Simulation summary

1. RuCoSi4 [R-3m], at 16 GPa: SevenNet-l3i5 (machine-learned potential) (remark: doubtful: it relaxed to a cell whose proportions differ from the given one's by over 8%) volume 12.7 Å³ per atom
2. WMoS4, two-dimensional (2D) nanosheet, isotropic in-plane strain of +4%: Stillinger-Weber (force field) lowest optical phonon at the zone centre (negative if imaginary) 137.1 cm⁻¹
3. MnFePtCo5 [Pmmm, no. 47], uniaxial [010] strain of -2%: MACE-MPA-0 (machine-learned potential) volume 12.0 Å³ per atom
4. GeSi11 [Pmm2, no. 25]: GFN1-xTB (tight binding) longitudinal speed of sound in a polycrystal 7.770 km/s, transverse speed of sound in a polycrystal 4.376 km/s, elastic Debye temperature 515.9 K
5. ScHf3Al12 [P4mm, no. 99]: PBE volume 17.3 Å³ per atom
6. copper(I) orthovanadate [I-42m, no. 121], under uniaxial strain of +3% in the [100] direction, other dimensions fixed: PBE (remark: doubtful: the gap is so narrow that the bands may be crossed or inverted) theoretical smallest direct gap 0.225 eV [measured: Cu3VO4 (I-42m): optical gap = 1.17 eV (roughly, at an unstated temperature, by diffuse reflectance, on a powder)]
7. NaAuB2Te4 [I422, no. 97]: PET-OMat-S (machine-learned potential) formation energy 0.15 eV per atom
8. lead zirconate titanate 50/50 [P4/mmm, no. 123], at p = 3 GPa: PBE (remark: doubtful) mean electron effective mass 0.78 electron masses
9. manganese silicon nitride [Cm, no. 8], uniaxial [001] strain of -1.5%: PBEsol longest distance from Si to its first shell of neighbours 1.759 Å, mean transverse strain 0.291 %
10. Zn2HfSiO6 [P21/c, no. 14]: PBEsol (remark: doubtful) hole mass (harmonic mean over directions) 1.699 m_e
11. PdGe2 [Cmce, no. 64]: r2SCAN theoretical band gap 0.00 eV
12. SiGe [P63mc, no. 186], constrained to the SiSn lattice: GFN1-xTB (tight binding) bulk modulus 62 GPa
13. Sc4AlGaN6 [C2/m, no. 12], under biaxial strain of +1.6% in the (001) plane: PBEsol volume 10.7 Å³ per atom
14. FeCo3 [P-3m1, no. 164], ordered P-3m1 structure with 25% unlike-atom pairs: PBE theoretical band gap 0.00 eV
15. CsGeI2Br [C2, no. 5]: LDA hole mass (harmonic mean over directions) 0.373 m_e
16. VAl3O6 [R3, no. 146], -3% equibiaxial strain in (0001), other strain components zero: PBE net magnetic moment 0.20 μB per atom